DFT (r2SCAN) gives Ni6CrO8 in R-3m a net magnetization of 0.13 Bohr magnetons per atom. AM05 predicts that SnSiO4 in P21 (+2.4% uniaxial strain along [100]) has a m_h* (harmonic average over directions) of 4.454 m0. LAK gives Si2CGe in P3m1 (uniaxial [11-20] strain of +2.4%) a density of states N(E) averaged over approximately E_F ± 0.2 eV of 0.119 states/eV per atom. PBE+D3(BJ) gives TiSnS2Se2 in P3m1 a lattice parameter a of 3.604 Å, a lattice parameter c of 11.62 Å, a mass density of 4.935 g/cm^3 and an average nearest-neighbor distance of 2.546 Å. DFT (PBEsol) predicts that In2Ga5AlP8 in P3m1 (uniaxial [1-100] strain of +1%) has a lattice parameter a of 3.936 Å, a lattice parameter c of 25.83 Å, a mass density of 4.114 g/cm^3, an average nearest-neighbor distance of 2.388 Å, a shortest P nearest-neighbour distance of 2.351 Å and a maximum first-shell P–neighbour separation r_max of 2.541 Å. MACE-MPA-0 (machine-learned potential) predicts that hcp lutetium has a volume per atom of 29.1 Å³ per atom. In experiments on it, the volume is 29.50 Å³/atom (diffraction). rev-vdW-DF2 predicts that ZrTi2S6 in P-3m1 has a volume per atom of 20.1 Å³ per atom. PBE+U gives Co3SnP4O16 in Pm a maximum local spin moment of 3.120 Bohr magnetons. revTPSS gives PbSiGe2 in P1 (P1 order with 58% unlike pairs) (remark: doubtful: it includes the strain energy of another functional's geometry) a relative energy E_rel (reference: Cm ordering) of 21.07 meV atom⁻¹. PET-OMat-S (machine-learned potential) gives NiAs-type AlP in P63/mmc (-0.5% biaxial strain in the (0001) plane) a volume per atom of 16.1 Å³ per atom. DFT (PBE) predicts that Hf3Ti6Os4Co in P6_3/mmc has a net magnetization of 0.00 Bohr magnetons per atom. DFT (PBE) gives KYS2 in R-3m (under biaxial strain of +3% in the (0001) plane, other dimensions fixed) a lowest q = 0 optical phonon frequency ν_opt (minus sign if imaginary) of 87.90 cm⁻¹, an average ε_∞ of 4.665, a n_∞ (orientational average) of 2.160 and an optical anisotropy Δn (n_e − n_o) of -0.296. DFT (PBEsol) gives VMoSi4 in F222 (in the TiMoSi4 lattice) a density of states N(E) averaged over approximately E_F ± 0.2 eV of 0.573 states/eV per atom. LDA (VWN) predicts that TiW in R-3m has a density of states N(E) averaged over approximately E_F ± 0.2 eV of 1.516 states/eV per atom and a ⟨v_F⟩ of 3.796 10⁵ m/s. DFT (r2SCAN) predicts that LuCuSn in P6_3mc ((10-10)-plane biaxial strain: -0.8%) has a density of states N(E) averaged over approximately E_F ± 0.2 eV of 0.130 states/eV per atom, a ΔE vs. the undeformed cell of 1.750 meV atom⁻¹ and an average in-plane normal stress (+ tensile, − compressive) of -1.364 GPa. PET-MAD-S 1.6 (machine-learned potential) predicts that potassium tetrafluoropalladate(II) in P4/mmm has a G_VRH of 13.49 GPa, a Young's modulus E in the Hill approximation of 34.36 GPa, a C11 of 49.99 GPa, a C12 of 12.56 GPa, a C13 of 15.40 GPa and a C33 of 41.56 GPa. DFT (PBE) predicts that tin dioxide in P3_121 ((10-10)-plane biaxial strain: +1%) has a ΔE vs. the undeformed cell of 0.310 meV atom⁻¹ and an average in-plane normal stress (+ tensile, − compressive) of 0.323 GPa. r²SCAN+rVV10 gives WMoS4 in P-6m2 a G_VRH of 41.39 GPa, a Young's modulus E in the Hill approximation of 100.6 GPa, a C11 of 244.2 GPa, a C12 of 60.21 GPa and a C13 of 10.14 GPa. PET-OMat-S (machine-learned potential) predicts that Pb4SSe3 in P4/mmm (uniaxial [001] strain of -3%) has a ΔE vs. the undeformed cell of 10.42 meV atom⁻¹ and a uniaxial stress (+ tensile, − compressive) of -4.049 GPa. DFT (PBEsol) predicts that WSiAs in P4/nmm has a ΔH_f of -0.14 eV per atom. PET-MAD-S 1.6 (machine-learned potential) predicts that 2H delafossite copper indium oxide ((11-20)-plane biaxial strain: -0.8%) has a ΔE vs. the undeformed cell of 1.448 meV atom⁻¹ and an average in-plane normal stress (+ tensile, − compressive) of -2.144 GPa. DFT (PBE) gives MoMn5Ir2 in Amm2 ((010)-plane biaxial strain: -0.8%) a density of states N(E) averaged over approximately E_F ± 0.2 eV of 1.147 states/eV per atom. DFT (PBEsol) gives SiO2 in P6222 (+1.2% biaxial strain in the (10-10) plane) a conduction-band effective mass of 0.52 m0. Experiment gives SiO2 (amorphous) an electron mass of 0.5 m_e (film, tunnelling effective mass, thermally grown thin oxide, Fowler-Nordheim tunnelling). DFT (PBEsol) gives La6AlSn in P4/mmm a ΔH_f of -0.36 eV per atom.